## MgHg2Zn2Se5 in I-4m2
MS-B86bl results
calculated lowest direct band-gap energy E_dir: 0.672 eV

## perite PbBiO2Cl(110) slab, film thickness 10.2 Å
HSE06 results
calculated lowest direct band-gap energy E_dir: 3.333 eV
expt.: PbBiO2Cl (Cmcm): optical gap 2.45 eV (at an unstated temperature, by diffuse reflectance, on a powder)

## InGaAs2 in I-42d, (110) surface, 12.5 Å film
PBEsol results
calculated lowest direct band-gap energy E_dir: 0.748 eV
expt.: Ga0.5In0.5As (alloy, F-43m): band gap 0.72 eV (polycrystal, 300 K, direct, n = 5e16 to 2.5e18 cm-3, photoconductivity)

## PdZnF6(11-20) slab in R-3, film thickness 10.0 Å
r2SCAN results
calculated lowest direct band-gap energy E_dir: 1.274 eV

## TeAsCl in P3m1
HISS results
calculated lowest direct band-gap energy E_dir: 1.952 eV
hole eff. mass (directional harmonic avg.): 0.828 m0

## Ba2AuP, (110) surface slab, ~8 Å thick, indexed on the ordered crystal's axes, outermost P replaced by Sb
TASK results
calculated lowest direct band-gap energy E_dir: 0.787 eV

## 1T-SnSSe
HSE06@PBE results
calculated lowest direct band-gap energy E_dir: 2.138 eV

## Hf3N4(001) slab in C2/m, film thickness 16.2 Å
TM results
calculated lowest direct band-gap energy E_dir: 1.326 eV
expt.: bulk Hf3N4 (I-43d): band gap 1.8 eV (at an unstated temperature, by x-ray absorption and emission)

## SnZnSeTe in P63mc
sX-LDA results
calculated lowest direct band-gap energy E_dir: 1.052 eV

## SrZn2As2 in I4/mmm
r2SCAN results
calculated lowest direct band-gap energy E_dir: 0.850 eV

## MgCd2Se2Te(11-20) slab in P3m1, film thickness 6.6 Å
HSE06 results
calculated lowest direct band-gap energy E_dir: 2.591 eV

## PbBrI(010) slab in Pnma, film thickness 11.2 Å
HSE06 results
calculated lowest direct band-gap energy E_dir: 3.427 eV

## BaTiV2O8 in P-3m1, (10-10) surface, 14.3 Å film
HSE06 results
calculated lowest direct band-gap energy E_dir: 3.884 eV

## antiferroelectric KCN(001) slab, film thickness 5.3 Å
HSE06 results
calculated lowest direct band-gap energy E_dir: 6.736 eV

## BaRu2O6(11-20) slab in P-31m, film thickness 5.3 Å
HSE06 results
calculated lowest direct band-gap energy E_dir: 0.877 eV

## CsBiSTe(11-20) slab in R3m, film thickness 10.9 Å
sX-LDA results
calculated lowest direct band-gap energy E_dir: 1.583 eV

## Ga2Al3PAs4 in R3m
r2SCAN+rVV10 results
calculated lowest direct band-gap energy E_dir: 1.617 eV

## Sr2AuN(11-20) slab in R-3m, film thickness 3.8 Å
HISS results
calculated lowest direct band-gap energy E_dir: 1.707 eV

## TiSnPtS6 in R3, freestanding sheet, 3L
HSEsol results
remark: doubtful: the cells may differ in a second way, such as a distortion that only some of them made, so their differences needn't come from the stated change
calculated lowest direct band-gap energy E_dir: 1.788 eV

## NaRhS2 in P-3m1
HSE12s results
calculated lowest direct band-gap energy E_dir: 2.548 eV
hole eff. mass (directional harmonic avg.): 1.659 m0

## Sr2CeO4 in Pbam, (100) surface, 9.1 Å film
r2SCAN+D3(BJ) results
calculated lowest direct band-gap energy E_dir: 2.439 eV

## Cs2ZnSnTe4 in I-42m, (100) surface, 9.0 Å film
HSE06 results
calculated lowest direct band-gap energy E_dir: 2.209 eV

## SrMgSe2 in R-3m
HSE06 results
calculated lowest direct band-gap energy E_dir: 3.214 eV
hole eff. mass (directional harmonic avg.): 0.385 m0

## Al5NP3As(100) slab in Imm2, film thickness 7.5 Å
HSE06 results
calculated lowest direct band-gap energy E_dir: 1.726 eV

## In3SbS6(010) slab in P21/m, film thickness 7.7 Å
LDA results
calculated lowest direct band-gap energy E_dir: 1.747 eV

## Sr3BeN2O(110) slab in P4/mmm, film thickness 10.6 Å
HISS results
calculated lowest direct band-gap energy E_dir: 2.218 eV

## KGeTe3(001) slab in P-1, film thickness 13.0 Å
HSEsol+SOC results
calculated lowest direct band-gap energy E_dir: 0.976 eV

## InRhF6 in C2/m
HSE12 results
calculated lowest direct band-gap energy E_dir: 4.777 eV

## InGaSe3 in P21/m, freestanding sheet, layer number N = 1
HSE12 results
calculated lowest direct band-gap energy E_dir: 2.215 eV

## MoSSe in Pmmn, freestanding sheet, layer number N = 1
r2SCAN+D3(BJ) results
calculated lowest direct band-gap energy E_dir: 1.647 eV

## InSiS3 in P-31m, freestanding sheet, 2L
MS1 results
calculated lowest direct band-gap energy E_dir: 2.477 eV

## BeCdSe2 in Pna21
HSE06 results
calculated lowest direct band-gap energy E_dir: 2.829 eV